Simulation summary

Q: What does PBEsol give for rhombohedral lanthanum aluminate (R3̄c, No. 167) (biaxial ε_∥ = +1.6%, (101̄0) plane)?
A: The average volume per atom is 11 Å^3/atom.
When unstrained LaAlO3 (R-3c) is measured, the volume is 10.85 Å³/atom (diffraction).

Task: estimate the DSH result for MgHfSiO5 (Cc) (at 4 GPa).
Answer: calculated minimum direct band gap 8.123 eV

Q: What does optB88-vdW give for tetragonal YTa₂Si₂C (P4/mmm, No. 123)?
A: The density of states N(E) averaged over approximately E_F ± 0.2 eV is 0.463 states/eV per atom.

Task: estimate the PBEsol result for tetragonal ZrTi₄C₅ (I4/m, No. 87).
Answer: lowest zone-center optical phonon frequency (negative if imaginary) 266.9 cm^-1, ρ_ab (phonon-limited, 300 K) 16.06 μΩ·cm, ρ_ph(300 K) along c 16.36 μΩ·cm, electron-phonon coupling constant λ 0.211 and mean free path l_e of conduction electrons at 300 K 18.52 nm